Y3FeB7 [Cmcm] / GGA-PBEsol / density: 5.434 g/cm³ / mean distance to the nearest neighbour: 2.037 Å / lattice constant a: 3.379 Å / lattice constant b: 15.59 Å / lattice constant c: 9.238 Å / mean distance from the Fe site to its 10 nearest neighbours: 2.248 Å [experiment: a = 3.423, b = 15.859, c = 9.396 Å (diffraction, on the paper's own axes)]
InGa2Al2P5 [Imm2], -3.6% biaxial strain in the (010) plane, other dimensions held / DFT-LDA (remark: doubtful) / energy relative to the unstrained cell: 37.61 meV/atom
Ta₅N₆ [P6₃/mcm], -0.8% strain applied along the [112̄0] axis / GGA-PBE / volume: 11 Å³/atom [experiment: unstrained Ta5N6 (P63/mcm): volume = 10.92 Å³/atom (diffraction)]
Li₄Br₃Cl [Pm3̄m] / r²SCAN / volume: 19 Å³/atom
low quartz (silica), ε_biax = -4.5% in the (0001) plane / GGA-PBEsol / strain normal to the (0001) plane: 0.990 %
Mo₂S₃Te [P3m1] / PBE+D3(BJ) / lattice constant a: 3.232 Å / lattice constant c: 12.47 Å / density: 6.120 g/cm³ / mean distance to the nearest neighbour: 2.459 Å
Al₂Pt [P4/mmm] / r²SCAN / volume: 17 Å³/atom [experiment: Al2Pt (Fm-3m): volume = 17.20 Å³/atom (diffraction)]
InGaAlAs₃ [Imm2] / HSE06@PBE / theoretical smallest direct gap: 0.957 eV
BST50 (BaSrTi₂O₆) [Amm2] / HSE / theoretical smallest direct gap: 3.725 eV [experiment: BaSrTi2O6 (alloy, Pm-3m): smallest direct gap = 3.96 eV (film, optical transmittance)]
Bh CoPt / DFT-LDA / density of states within about 0.2 eV of the Fermi level: 0.984 states/eV per atom / mean Fermi velocity: 3.734 10⁵ m/s / spin polarisation near the Fermi level: -62.55 % / largest spin moment on one atom: 1.916 μB [experiment: CoPt (CuAuI type, P4/mmm): ordered moment = 1.6 μB (for Co, ordered)]
TiGeO4 [F-43m], at 6 GPa / GGA-PBEsol / volume: 22 Å³/atom
H2SeO3 [P1], at 6 GPa / r2SCAN+D3(BJ) / volume: 9 Å³/atom
InGa₂AlSb₄ [Pmm2] / PET-OMat-S (machine-learned potential) / elastic Debye temperature: 228.6 K
Ir7Pt [Cmmm], +2.4% biaxial strain in the (010) plane / GFN1-xTB (tight binding) / energy relative to the unstrained cell: 17.44 meV/atom / mean in-plane stress, positive in tension: 6.158 GPa
Hg₃Cd₃STe₅ [Pmmm], using the Pb₃Cd₃STe₅ cell parameters / GGA-PBE (remark: doubtful) / density of states within about 0.4 eV of the Fermi level: 0.453 states/eV per atom
NaYAsBr [R3m] / GW (G0W0 from PBE) / theoretical smallest direct gap: 3.052 eV
InGaPAs [Cm] / HSE / theoretical smallest direct gap: 1.230 eV
Sn₂PbSe₃ [P3̄m1] / PET-OMAD-S (machine-learned potential) / formation energy: -0.5 eV/atom
SnSi₄C₅ [R3m] / mBJ / hole mass (harmonic mean over directions): 0.612 m_e
Al₇As₄Sb₃ [R3m] / rev-vdW-DF2 / theoretical smallest direct gap: 0.523 eV
argutite (germania) / GW (G0W0 from LDA) / theoretical band gap: 3.1 eV [experiment: band gap = 4.68 eV (rutile, 10 K, optical absorption)]
In₃GaSe₄ [I422] / PET-OMAD-S (machine-learned potential) (remark: without LO-TO splitting) / highest zone-center phonon: 232 cm-1
rhombohedral bismuth(III) selenide [R3̄m] / r2SCAN+rVV10 / theoretical band gap: 0.6 eV [experiment: band gap = 0.2 eV (trigonal layered, optical measurement)]
PbGeCO [P3m1] / rev-vdW-DF2 / lowest optical phonon at the zone centre (negative if imaginary): 33.56 cm⁻¹